At the PET-OMAD-S (machine-learned potential) level, monoclinic HfV$_{3}$Si$_{4}$ (Pm, No. 6) (remark: without LO-TO splitting) shows a top optical phonon of 475 cm⁻¹.

According to GFN1-xTB (tight binding), tetragonal GeSi$_{5}$ (I-4m2, No. 119) (biaxially strained by -1.5% in the (110) plane) (remark: without LO-TO splitting) has a top optical phonon of 455 cm⁻¹.

Measurements on InSb (F-43m) find a highest zone-centre phonon of 180 cm⁻¹ (zinc blende, Raman spectroscopy). At the PBEsol level, zincblende InSb (F-43m, No. 216) (remark: without LO-TO splitting) shows a top optical phonon of 173 cm⁻¹.

Experimentally, unstrained K3NaCr2O8 (P-3m1) has a highest zone-centre phonon of 943.5 cm⁻¹ (powder, 297 K, infrared absorption). According to PBE, glaserite-type K$_{3}$NaCr$_{2}$O$_{8}$ (under uniaxial strain of -1% in the [0001] direction) (remark: without LO-TO splitting) has a top optical phonon of 963 cm⁻¹.

At the BLYP level, tetragonal SnSiGe$_{2}$ (I-42d, No. 122) (biaxially strained by -3% in the (001) plane) (remark: without LO-TO splitting) shows a top optical phonon of 352 cm⁻¹.

In the lab, Al2O3 (corundum, R-3c) shows a highest zone-centre phonon of 751 cm⁻¹ (ceramic, Raman backscattering). At the SevenNet-l3i5 (machine-learned potential) level, tetragonal Al$_{2}$O$_{3}$ (P-4m2, No. 115) (remark: without LO-TO splitting) shows a top optical phonon of 832 cm⁻¹.

At the MACE-MPA-0 (machine-learned potential) level, rhombohedral SnZn$_{4}$O$_{5}$ (R3m, No. 160) (remark: without LO-TO splitting) shows a top optical phonon of 560 cm⁻¹.

According to PET-OMat-S (machine-learned potential), Al6P5As (Pmm2) (remark: without LO-TO splitting) has a top optical phonon of 452 cm⁻¹.

According to revPBE, rock-salt ScSb (Fm-3m) (remark: without LO-TO splitting) has a top optical phonon of 201 cm⁻¹.

At the MACE-MPA-0 (machine-learned potential) level, HfZrCrN3 (P3m1) (remark: without LO-TO splitting) shows a top optical phonon of 473 cm⁻¹.

At the PBE level, NaYF4 (R-3m) (+0.5% uniaxial strain along [0001]) (remark: without LO-TO splitting) shows a top optical phonon of 436 cm⁻¹.

In the lab, BiSI (Pnma) shows a highest zone-centre phonon of 284 cm⁻¹ (film, Raman). At the PBE+D3(BJ) level, demicheleite-(I) (BiSI) (Pnma, No. 62) (remark: without LO-TO splitting) shows a top optical phonon of 281 cm⁻¹.

At the PET-OMat-S (machine-learned potential) level, monoclinic Pd$_{4}$GeSi$_{3}$ (Pm, No. 6) (remark: without LO-TO splitting) shows a top optical phonon of 351 cm⁻¹.

At the MACE-MPA-0 (machine-learned potential) level, Ag2AuSn (Pm) (remark: without LO-TO splitting) shows a top optical phonon of 128 cm⁻¹.

As measured, unstrained BaTiO3 (Amm2) has a highest zone-centre phonon of 532 cm⁻¹ (Raman scattering). At the PBE level, orthorhombic BaTiO$_{3}$ (Amm2, No. 38) (under uniaxial strain of +1.5% in the [100] direction) (remark: without LO-TO splitting) shows a top optical phonon of 532 cm⁻¹.

According to LDA, δ-WN (P-6m2, No. 187) (under uniaxial strain of -1.6% in the [1-100] direction) (remark: without LO-TO splitting) has a top optical phonon of 512 cm⁻¹.